DFT results

| Crystal | Space group | Case | experiment | Theory | Remark | Result |
|---|---|---|---|---|---|---|
| TaVSe$_4$ | P-6m2 | opposite spins on successive (10-10) layers | - | DFT (PBE) | - | largest local magnetic moment (spin contribution) 0.315 μ_B |
| SnHfO$_4$ | Cmmm | -1.2% uniaxial strain parallel to [001] | - | DFT (PBEsol) | - | longest Sn bond length in the first coordination shell 2.078 Å; average transverse strain 0.405 % |
| ZnBeS$_2$ | R3m | ε$_{biax}$ = +2% in the (0001) plane | - | AM05 | - | orientationally averaged effective hole mass (harmonic average) 0.484 mₑ; elastic strain energy 7.100 meV/atom; average in-plane normal stress (+ tensile, − compressive) 3.175 GPa |
| 1T-NiTe$_2$ | - | - | volume 22.94 Å³/atom (diffraction) | rev-vdW-DF2 | - | volume 22.6 A^3/atom |
| CuPt-ordered InGaAs2 | R3m | +1.2% biaxial strain in the (0001) plane | Ga0.5In0.5As (alloy, F-43m): band gap 0.72 eV (polycrystal, 300 K, direct, n = 5e16 to 2.5e18 cm-3, photoconductivity) | DFT (PBEsol) | doubtful: the gap is so narrow that the bands may be crossed or inverted | calculated lowest direct bandgap 0.021 eV |
| Al$_2$BiLaO$_6$ | P4$_2$/mcm | - | - | r2SCAN+D3(BJ) | - | conduction-band effective mass 0.48 mₑ |
| ordered AlP$_{0.75}$As$_{0.25}$ | Cm | - | - | GFN1-xTB (tight binding) | without LO-TO splitting | maximum zone-center phonon frequency (no LO-TO splitting) 395 1/cm |
| YAlO3 | R32 | at 6 GPa | YAlO3 (P63/mmc) at ambient pressure: volume 12.34 Å³/atom (diffraction) | r2SCAN meta-GGA | - | volume 11.0 A^3/atom |
| GaMn | Pm-3m | - | - | PET-OMat-S (machine-learned potential) | - | formation energy -0.07 eV atom⁻¹ |
| ordered CdS$_{0.5}$Se$_{0.5}$ | Cm | Cm chemical order, 44% hetero-pairs | - | HSE06@PBE | doubtful: the k-mesh, or the interpolation on it, may be too coarse | calculated VBM–CBM gap 1.61 eV |
| SnTiBa$_2$O$_6$ | P4/mmm | ε$_{biax}$ = +1.5% in the (001) plane | - | DFT (PBE) | - | elastic strain energy 5.043 meV/atom; average in-plane normal stress (+ tensile, − compressive) 3.978 GPa |
| Al$_9$Ir$_2$ | P2$_1$/c | - | volume 16.23 Å³/atom (diffraction) | SevenNet-0 (machine-learned potential) | - | volume 16.4 A^3/atom |
| ordered Ga$_{0.5}$Al$_{0.5}$P | P3m1 | - | - | r2SCAN meta-GGA | - | lowest optical phonon frequency at Γ (imaginary shown as negative) 96.86 1/cm; mean high-frequency relative permittivity 8.314; static refractive index n(0) averaged over directions 2.883 |
| Al$_4$GaYN$_6$ | Cm | - | - | DFT (PBE) | doubtful | orientationally averaged effective hole mass (harmonic average) 3.382 mₑ |
| VZrSe$_4$ | Pc | ε$_{biax}$ = -2.4% in the (001) plane | - | DFT (PBEsol) | - | longest Se bond length in the first coordination shell 2.707 Å; strain perpendicular to the (001) plane 2.280 % |
| TiHfSr$_2$O$_6$ | Fm-3m | ε$_{biax}$ = +2.4% in the (001) plane | - | PET-MAD-S 1.6 (machine-learned potential) | - | elastic strain energy 16.50 meV/atom; average in-plane normal stress (+ tensile, − compressive) 8.151 GPa |
| Sr2SO5 | C2/m | - | - | r2SCAN meta-GGA | doubtful: the result may have an error that comes from the set-up or the analysis | d$_{avg}$ (Sr site to first-shell neighbours) 2.499 Å |
| NiIrRu$_2$ | P3m1 | - | - | DFT (PBE) | - | DOS near E$_F$ (about ±0.2 eV) 1.046 states/eV per atom; average Fermi velocity 3.860 10⁵ m/s; ħω_p (directional average) 6.563 eV; unscreened plasma energy in the basal plane 6.816 eV; ħω_p,c 6.025 eV; direction-averaged resistivity scaling figure of merit (ρ$_{0λ}$) 6.095 10⁻¹⁶ Ω m² |
| Al$_2$In$_6$N$_7$Sb | Cm | - | - | PET-OMat-S (machine-learned potential) | - | formation energy -0.07 eV atom⁻¹ |
| Al3PAs2 | I-4m2 | - | - | optB88-vdW | - | volume 22.5 A^3/atom |
| NiRuSi$_4$ | P4/mmm | +3% (110) biaxial strain, out-of-plane dimension fixed | - | SevenNet-l3i5 (machine-learned potential) | doubtful: it relaxed to a cell whose proportions differ from the given one's by over 8% | elastic strain energy 25.12 meV/atom; average in-plane normal stress (+ tensile, − compressive) 8.914 GPa |
| ZnCa$_2$O$_2$Cl$_2$ | I4/mmm | - | - | DFT (PBEsol) | - | volume 16.1 A^3/atom |
| Sc3InN4 | R-3m | - | - | DFT (PBEsol) | - | orientationally averaged effective hole mass (harmonic average) 0.396 mₑ |
| KLaAl2As2 | Pm | - | - | PET-OMAD-S (machine-learned potential) | - | shear modulus (VRH average) 13.13 GPa; aggregate Young's modulus Y (VRH) 33.40 GPa; Poisson's ratio ν$_H$ in the Hill approximation 0.271; polycrystalline longitudinal sound velocity 3.474 km/s; polycrystalline transverse sound velocity 1.946 km/s; Debye temperature from elastic constants 206.5 K |